Cd3HgSeTe3 in R3m was studied in GGA-PBEsol, where its formation energy equals -0.33 eV/atom.
cobalt(II) selenide (CoSe) in P63/mmc (pressurized to 2 GPa) was studied in GGA-PBEsol, where its lattice constant a equals 3.536 Å, its lattice constant c equals 5.084 Å, its density equals 8.320 g/cm³, its mean distance to the nearest neighbour equals 2.405 Å, its shortest distance from Se to its first shell of neighbours equals 2.405 Å and its longest distance from Se to its first shell of neighbours equals 2.405 Å. Experimentally, CoSe (freboldite, P63/mmc) at ambient pressure has a = 3.61, c = 5.28 Å. Experimentally, CoSe (hexagonal, P63/mmc) at ambient pressure has a density of 7.65 g/cm³ (298 K).
LiC in P63/mmc was studied in GGA-PBEsol, where its density of states within about 0.2 eV of the Fermi level equals 0.445 states/eV per atom and its energy relative to the Immm structure equals 2073 meV/atom.
Within GGA-PBEsol, lithium hexahydroaluminate (Li3AlH6) in R-3 (under uniaxial strain of +2% in the [0001] direction) is found to have a lattice constant a of 7.906 Å, a lattice constant c of 9.544 Å, a density of 1.039 g/cm³, a mean distance to the nearest neighbour of 1.793 Å, a shortest distance from H to its first shell of neighbours of 1.744 Å and a longest distance from H to its first shell of neighbours of 2.058 Å. In the lab, unstrained Li3AlH6 (R-3) shows a = 8.071, c = 9.513 Å (diffraction) and a density of 1.02 g/cm³.
Within GGA-PBEsol, Na3Ag3O2I2 in P-4m2 (+1% biaxial strain in the (001) plane) is found to have a calculated band gap of 0.45 eV.
Pb3Se2Te in P-3m1 ((0001) plane strained biaxially by +0.75%) was studied in PW91, where its energy relative to the unstrained cell equals 0.712 meV/atom and its mean in-plane stress, positive in tension equals 0.488 GPa.
Within rev-vdW-DF2, W2Mo2STe7 in Cm is found to have an electron effective mass of 0.58 m_e.
strontium aluminum niobate (Sr2AlNbO6) in P4/mmm ((100) plane strained biaxially by -1%) was studied in LDA, where its electron effective mass equals 0.39 m_e.
cubic perovskite BTO (+2.4% shear deformation between [001] and [110]) was studied in GGA-PBE, where its energy relative to the unstrained cell equals 2.766 meV/atom and its shear stress equals 2.848 GPa.
Ag2Nb3S6Te in Amm2 was studied in r²SCAN, where its density of states within about 0.4 eV of the Fermi level equals 0.360 states/eV per atom.
Within GGA-PBEsol, MoHfS4 in Cmmm is found to have a formation energy of -0.92 eV/atom.
MnCu3Ni2O6 in P-3m1 was studied in PBE+U, where its formation energy equals -1.16 eV/atom.
Within r²SCAN, AuLi in P63/mmc is found to have a volume of 18.3 Å³/atom.
rhombohedral lanthanum gallate ((0001) plane strained biaxially by +2.4%) was studied in GW (G0W0 from PBE), where its calculated smallest direct gap equals 4.344 eV. As measured, unstrained LaGaO3 (orthorhombic perovskite, Pnma) has a band gap of 4.4 eV.
Within GGA-PBEsol, MgNb2O6 in P42/mnm (-1% biaxial strain in the (001) plane) (remark: doubtful: the k-points may have missed a band edge, or a crossing of bands) is found to have an electron effective mass of 1.20 m_e.
TaP in I41md was studied in GGA-PBE, where its lattice constant a equals 3.337 Å, its lattice constant c equals 11.41 Å, its density equals 11.08 g/cm³ and its mean distance to the nearest neighbour equals 2.533 Å. As measured, it has a = 3.32, c = 11.34 Å (body-centred tetragonal, non-centrosymmetric, single crystal, 300 K, x-ray diffraction) and a density of 11.1 g/cm³.
Within GGA-PBE, Sc2PtPdBi2 in R3m is found to have a formation energy of -0.86 eV/atom.
NbWSn2Te8 in P3m1 (at 6 GPa) was studied in rev-vdW-DF2, where its lattice constant a equals 3.456 Å, its lattice constant c equals 28.82 Å, its density equals 8.550 g/cm³, its mean distance to the nearest neighbour equals 2.936 Å and its mean distance from the Te site to its first shell of neighbours equals 3.031 Å.
Ti2InC MAX phase was studied in SevenNet-l3i5 (machine-learned potential), where its formation energy equals -0.73 eV/atom.
Within GGA-PBE, YCd4SbO4 in P4/mmm (pressurized to 5 GPa) (remark: without LO-TO splitting) is found to have a highest zone-center phonon of 457 cm-1.
Within r2SCAN+SOC, TaWMoAs3 in P-6m2 (on the lattice of TaWMoP3) is found to have a density of states within about 0.4 eV of the Fermi level of 0.387 states/eV per atom.
An atomically thin sheet of BiSbS3 (in-plane strain: +2.4%, biaxial) was studied in HSE06@PBE, where its calculated band gap equals 1.18 eV.
Within SevenNet-0+D3(BJ) (machine-learned potential), Cs3K3O2Br2 in Fmmm is found to have a bulk modulus of 20 GPa.
VN in Fm-3m (at 9 GPa) was studied in GGA-PBEsol, where its volume equals 8.2 Å³/atom. As measured, VN (Fm-3m) at ambient pressure has a volume of 8.79 Å³/atom (diffraction).
nickel(II) tungstate (NiWO4) in Cmmm (antiferromagnetic order between adjacent (110) planes) was studied in optB88-vdW, where its largest spin moment on one atom equals 1.284 μB and its energy relative to the ferromagnetic start equals -42.38 meV per Ni atom. Experiment gives NiWO4 (P2/c) an ordered moment of 2.25 μB (single crystal, for Ni, single-crystal neutron diffraction).
Within GGA-PBEsol, niobium phosphide (NbP) in I41md (under uniaxial strain of -1% in the [001] direction) is found to have a mean transverse strain of 0.248 %.
Within LDA, sulphur (S) in P3221 is found to have a volume of 21.3 Å³/atom. Measurements on S (Fddd) find a volume of 25.78 Å³/atom (diffraction).
BSb in F-43m was studied in r²SCAN, where its electron effective mass equals 0.31 m_e.
Within r²SCAN, YGaAlN3 in P3m1 is found to have an electron effective mass of 0.21 m_e.
Within GGA-PBE, bismuth arsenide (BiAs) in P63mc is found to have a formation energy of 0.09 eV/atom.
Within LDA, Sr3Ca3Au2ZnHg in Amm2 (-2.4% biaxial strain in the (001) plane) (remark: doubtful) is found to have a density of states within about 0.2 eV of the Fermi level of 0.566 states/eV per atom.
Within TPSS, InAl3B2N6 in P3m1 is found to have an electron effective mass of 0.48 m_e.